{"formula": "Sc5Se4", "sg": "I4/m", "xc": "r2SCAN", "remark": "the magnetic order is undecided", "magnetic moment [μB/atom]": 0.00}
{"formula": "Ac2MnO5", "sg": "Pnma", "xc": "r2SCAN", "magnetic moment [μB/atom]": 0.00}
{"formula": "quaternary Heusler MnCoNiSn", "xc": "r2SCAN", "magnetic moment [μB/atom]": 1.49, "expt.": "saturation moment per atom = 1.2 μB (5 K, magnetisation isotherm to 50 kOe)"}
{"formula": "orthorhombic Bi₂SiO₅", "sg": "Cmc2₁, No. 36", "xc": "r2SCAN", "magnetic moment [μB/atom]": 0.00}
{"formula": "Hg₃SeS₂", "sg": "C2, No. 5", "xc": "HSE06", "magnetic moment [μB/atom]": 0.00}
{"formula": "TaNb₄C₄", "sg": "C2/m, No. 12", "xc": "r2SCAN", "magnetic moment [μB/atom]": 0.00}
{"formula": "Ni₃Sn₂", "sg": "Pnma, No. 62", "xc": "r2SCAN", "magnetic moment [μB/atom]": 0.00}
{"formula": "Ti₂WIn", "sg": "P4/mmm, No. 123", "xc": "r2SCAN", "magnetic moment [μB/atom]": 0.00}
{"formula": "Ca₄CoNi₂C₅", "sg": "C2/m, No. 12", "xc": "r2SCAN+rVV10", "magnetic moment [μB/atom]": 0.00}
{"formula": "W₂GaC", "sg": "P6₃/mmc, No. 194", "xc": "r2SCAN", "magnetic moment [μB/atom]": 0.00}
{"formula": "Ni₂GeO₄", "sg": "Pnma, No. 62", "xc": "r2SCAN+U", "magnetic moment [μB/atom]": 0.00}
{"formula": "HfTe4Cl6", "sg": "P-1", "xc": "rev-vdW-DF2", "magnetic moment [μB/atom]": 0.00}
{"formula": "Zr₂RhCu", "sg": "Fm3̄m, No. 225", "xc": "r2SCAN+rVV10", "magnetic moment [μB/atom]": 0.00}
{"formula": "Sc₂RuIr", "sg": "Fm3̄m, No. 225", "xc": "r2SCAN", "magnetic moment [μB/atom]": 0.00}
{"formula": "FeCoAl₂", "sg": "P4/mmm, No. 123", "xc": "PBEsol", "remark": "the magnetic order is undecided", "magnetic moment [μB/atom]": 0.11}
{"formula": "CaCu2SiSe4", "sg": "I-42m", "xc": "r2SCAN", "magnetic moment [μB/atom]": 0.00}